DFT results

Sc5SnBi4 intermetallic (space group I4/m) / DFT-PBEsol / volume 25.9 Å³ per atom
Ti2TaNbAl12 intermetallic (space group P4/mmm) / PET-OMat-S (machine-learned potential) / shear modulus (Hill average) 86.19 GPa / Young's modulus (Hill average) 206.1 GPa / elastic constant C11 199.5 GPa / elastic constant C12 88.30 GPa / elastic constant C13 51.68 GPa / elastic constant C33 234.5 GPa
AuGaTe3 (space group P-1) / PET-OMat-S+D3(BJ) (machine-learned potential) / volume 28.3 Å³ per atom
MgCd3STe3 (space group R3m) / DFT-PBEsol / volume 31.4 Å³ per atom
TaMnPt2 intermetallic (space group I4/mmm), (100) facet, 3.9 Å film / DFT-HSE06 / work function 4.70 eV
BaCa6 intermetallic (space group R-3), (10-10) facet, 14.2 Å film / optPBE-vdW (remark: doubtful: it includes the strain energy of another functional's geometry) / surface energy 0.51 J/m²
Li2CdSiS4 (space group I-4), (100) facet, 5.6 Å film / HISS / calculated smallest direct gap 4.230 eV; vs experiment: bulk Li2CdSiS4 (Pmn21): band gap 3.76 eV
MoPd2 intermetallic (space group Cmcm), (001) facet, 11.1 Å film / DFT-PBEsol / surface energy 2.10 J/m²
Al, (001) film, about 12 Å thick, with Nb for the outermost Al / DFT-PBEsol / work function 5.06 eV
gallium aluminum arsenide (GaAlAs2) (space group P-3m1), (11-20) facet, 7.5 Å film / DFT-HSE06 / work function 5.72 eV
hafnium zirconium molybdenum carbide (Hf2Zr2MoC5) (space group R3m), neutral v_C defect (site 1 of 5), 30-atom cell, from the pure elements / r2SCAN+SOC (remark: doubtful: it includes the strain energy of another functional's geometry) / formation energy 1.26 eV
rhodium palladium arsenide (RhPd3As8) (space group R-3) / DFT-r2SCAN / lattice constant a 8.476 Å / lattice constant c 10.45 Å
nickel bismuth selenide (NiBiSe) (space group P2_13), (001) facet, 12.3 Å film / r2SCAN+rVV10 / density of states within about 0.2 eV of the Fermi level 0.488 states/eV per atom
Ti2Pt intermetallic (space group I4/mmm), neutral N_i defect, 27-atom cell, from the pure elements / MACE-MPA-0 (machine-learned potential) / formation energy -1.93 eV
chalcopyrite AGSe (space group I-42d), Te_Ag defect, 1 in 8 / EV93 / calculated widest gap near the Fermi level 0.306 eV / calculated gap between filled and empty levels 0.000 eV; vs experiment: undoped AgGaSe2 (I-42d): band gap 1.83 eV (direct)
Si2GeSn (space group P2/m), (100) facet, 13.3 Å film, hydrogen-capped / DFT-HSE06 / electron affinity 3.79 eV
Hf2Sn intermetallic (space group I4/mmm), (001) facet, 4.8 Å film / vdW-DF-C09 (remark: doubtful: it includes the strain energy of another functional's geometry) / surface energy 2.78 J/m²
Pd2Cu5 (space group C2/m) / EAM (force field) / bulk modulus 127 GPa
cadmium mercury zinc sulfide (CdHg3ZnS5) (space group Cm), Ag_Hg defect (site 3 of 3), 1 in 9 / vdW-DF2 (remark: doubtful: it includes the strain energy of another functional's geometry) / substitution energy 0.16 eV
Bi2CuO4 (space group P4/ncc), Mo substituting for Bi, 1 in 8 / BEEF-vdW (remark: not the ground state; doubtful: it includes the strain energy of another functional's geometry) / substitution energy -1.09 eV
AgCu intermetallic (space group P4mm), Li_Ag defect (site 2 of 5), 1 in 20 / r2SCAN+SOC (remark: doubtful: it includes the strain energy of another functional's geometry) / substitution energy -0.39 eV
Ti4C2O (space group C2/m) / PBEsol+DMFT / calculated band gap 0.00 eV
lanthanum bismuth telluride (La4BiTe7) (space group P-4m2), neutral v_La defect (next to 9 Te), 24-atom cell, from the pure elements / DFT-r2SCAN / formation energy 6.13 eV
NbIr (space group P4/mmm), Mn substituting for Nb, 1 in 16 / DFT (LDA) (remark: doubtful: it includes the strain energy of another functional's geometry) / substitution energy 0.53 eV